Calculated properties

| compound | symmetry | theory | remark | result | measured |
|---|---|---|---|---|---|
| vanadium chromium carbide (V$_{2}$CrC$_{3}$) | P6$_{3}$/mmc | DFT (PBE) | - | B$_{0}$ 313 GPa | - |
| scandium cobalt nickel silicide (Sc$_{2}$CoNi$_{2}$Si$_{5}$) | Ibam | r2SCAN meta-GGA | - | V/N 13.7 Å³ per atom | - |
| Ca$_{3}$Ni$_{7}$Cu$_{2}$ intermetallic | R$\bar{3}$m | r2SCAN meta-GGA | - | V/N 14.4 Å³ per atom | - |
| LiFe(CN2)2 | Pnnm | r2SCAN meta-GGA | - | highest magnetic moment on any atom 3.79 μB; J$_{s}$ 0.00 T; ferromagnetic stabilization energy relative to the lowest competing magnetic order -116 meV per magnetic atom | - |
| Lu$_{3}$Pd$_{2}$Ga$_{9}$ intermetallic | Immm | r2SCAN meta-GGA | - | total magnetic moment per atom 0.00 μB per atom | - |
| Cs2InGaH4 | P21/m | r2SCAN meta-GGA | - | mass per unit volume 3.85 g/cm3; atomisation energy per atom 2.27 eV per atom | - |
| As$_{2}$O$_{3}$ (arsenic trioxide) | Pc | r²SCAN+D4 | - | V/N 16.0 Å³ per atom | As2O3 (P21/c): volume 15.41 Å³/atom (diffraction) |
| Eu$_{2}$(PO$_{4}$)Cl | R3m | r²SCAN+rVV10 | - | total magnetic moment per atom 1.75 μB per atom | - |
| thallium silver magnesium fluoride (TlAgMg$_{2}$F$_{6}$) | Fm$\bar{3}$m | HSE06 hybrid DFT | - | computed minimum direct band gap 5.13 eV | - |
| LiGaSiO$_{4}$ | I2$_{1}$2$_{1}$2$_{1}$ | r2SCAN meta-GGA | - | total magnetic moment per atom 0.00 μB per atom | - |
| scandium osmium telluride (Sc$_{7}$Os$_{2}$Te$_{2}$) | Imm2 | r2SCAN meta-GGA | - | highest magnetic moment on any atom 0.35 μB; J$_{s}$ 0.00 T; absolute value of the spin polarization at E$_{F}$ 0.0 %; ferromagnetic stabilization energy relative to the lowest competing magnetic order -3 meV per magnetic atom | - |
| barium magnesium oxide (BaMgO$_{2}$) | P3$_{1}$21 | HSE06 hybrid DFT | - | total magnetic moment per atom 0.00 μB per atom | - |
| MnPd2O6 | P-31m | r²SCAN+U | - | V/N 11.7 Å³ per atom | - |
| Mn$_{2}$O$_{3}$(OH) | P2$_{1}$ | r²SCAN+U | - | formation energy -1.71 eV per atom | - |
| Na$_{2}$MnScO$_{3}$F | P4/nmm | r²SCAN+U | - | resultant moment per magnetic site with spin orientations relaxed 0.00 μB | - |
| terbium beryllium sulfide (Tb$_{2}$BeS$_{4}$) | Pm | HSE06 hybrid DFT | 4f levels left out | computed band-gap energy 3.00 eV | - |
| PbMgF6 | R-3 | DFT (PBE) | - | formation energy -2.51 eV per atom | - |
| Rb2MgW2O8 | C2/m | r2SCAN meta-GGA | - | V/N 18.5 Å³ per atom | - |
| KNbSe3 | Cmc21 | HSE06 hybrid DFT | - | total magnetic moment per atom 0.00 μB per atom | - |
| GdPtCu4 | F-43m | DFT (PBE) | - | V/N 14.9 Å³ per atom | - |
| CaLaCuSe$_{2}$S | Cmcm | HSE06 hybrid DFT | - | computed band-gap energy 1.64 eV | - |
| Li2SnF6 | P-31m | DFT (PBE) | - | V/N 11.3 Å³ per atom | - |
| rubidium zinc scandium fluoride (RbZnScF$_{6}$) | P4/nmm | r2SCAN meta-GGA | - | V/N 15.1 Å³ per atom | - |
| Sb2S3 | P21 | r²SCAN+rVV10 | - | formation energy -0.28 eV per atom | Sb2S3 (amorphous, orange): formation enthalpy -36 kcal/mol (298 K) |